Calculated properties

Task: estimate the HSE06 result for ZnTe (F-43m) (+1.2% biaxial strain in the (001) plane).
Answer: computed band gap 1.61 eV
In the lab, unstrained ZnTe (F-43m) shows a band gap of 2.3 eV (bulk).

Task: estimate the PBEsol result for orthorhombic ordered Cd0.25Zn0.75O (#38).
Answer: frequency of the lowest Γ-point optical mode (negative values denote imaginary frequencies) 33.56 1/cm

Task: estimate the PBEsol result for orthorhombic strontium ruthenium oxide (SrRuO3) (#74) (shear strain of +4.5% between the [010] and [100] directions).
Answer: D(E) averaged from about 0.2 eV below to about 0.2 eV above E_F 0.487 states/eV per atom, spin polarization near E_F -20.76 %, largest single-site spin moment (m_max) 0.973 μ_B, ΔE vs. the undeformed cell 1.466 meV atom⁻¹ and shear component of the stress tensor 1.523 GPa
As measured, unstrained SrRuO3 (perovskite, Pnma) has an ordered moment of 1.4 μB (for Ru, neutron diffraction).

Q: What does HSE06@PBE give for tetragonal ordered KTa0.5Nb0.5O3 (#99) (+1% equibiaxial strain in (001))?
A: The computed minimum direct band gap is 4.162 eV.

Q: What does optB88-vdW give for an isolated sheet of titanium tin sulfide (TiSnS4) (in the ZrSnS4 lattice)?
A: The electron affinity χ is 6.58 eV.

Q: What does PBE give for monoclinic niobium antimonide (NbSb2) (#12) (-1.2% equibiaxial strain in (010))?
A: The atomic volume is 22.7 Å³/atom.
In experiments on unstrained NbSb2 (C2/m), the volume is 22.35 Å³/atom (diffraction).

Task: estimate the rev-vdW-DF2 result for trigonal Ge3Sn2C3 (#156) (at 2 gigapascals).
Answer: D(E) averaged from about 0.2 eV below to about 0.2 eV above E_F 0.310 states/eV per atom

Task: estimate the PBEsol result for MgHfO3 (P4mm) (on the lattice of MgTiO3).
Answer: average electron effective mass 0.38 m_0